First-principles data

In the lab, unstrained ZnO (P63mc) shows a volume of 11.80 Å³/atom (diffraction). rock-salt ZnO (space group Fm$\bar{3}$m, cubic) (+1.5% strain applied along the [001] axis) was studied in LDA, where its atomic volume equals 9.3 Å3/atom.
Cu$_{3}$Rb$_{2}$KP$_{2}$ (space group R$\bar{3}$m, rhombohedral) was studied in HISS, where its theoretical band gap E$_{g}$ equals 2.33 eV.
Within PBEsol, Zn$_{6}$MgO$_{7}$ (space group R3m, rhombohedral) is found to have a direction-averaged hole mass m$_{h}$ (harmonic mean) of 0.528 m_e, a G$_{Hill}$ of 40.57 GPa, a Hill-averaged Young's modulus of 111.0 GPa, a stiffness matrix element C11 of 214.7 GPa and a stiffness matrix element C12 of 113.1 GPa.
Within HSEsol, ordered Hf$_{0.5}$Zr$_{0.5}$O$_{2}$ (space group Pmmn, orthorhombic) (applied [010]–[100] shear of +2.25%) is found to have a theoretical minimum direct band gap of 5.765 eV.
When B (β, R-3m) is measured, the bulk modulus is 185 GPa (fit to 10 GPa, neutron diffraction). Within r2SCAN, alpha-B (under 10 GPa pressure) is found to have an incompressibility of 253 GPa.
cubic ReO$_{3}$ (space group Pm$\bar{3}$m, cubic) (+1.5% strain applied along the [111] axis) was studied in WC, where its density of electronic states g(E) within roughly 0.2 eV on either side of the Fermi level equals 0.222 states/eV per atom, its mean Fermi speed equals 8.652 10⁵ m/s, its total energy per atom referenced to zero strain equals 1.810 meV atom⁻¹ and its uniaxial stress (tension positive) equals 2.914 GPa.
Within MEAM (force field), D022 Pt$_{3}$V (space group I4/mmm, tetragonal) (under biaxial strain of +3% in the (100) plane, other dimensions fixed) (remark: without LO-TO splitting) is found to have a highest phonon wavenumber at q = 0 (without LO–TO splitting) of 252 cm^-1.
Within HISS, CrCaOSe (space group Pmn2$_{1}$, orthorhombic) (remark: doubtful) is found to have a theoretical band gap E$_{g}$ of 2.38 eV.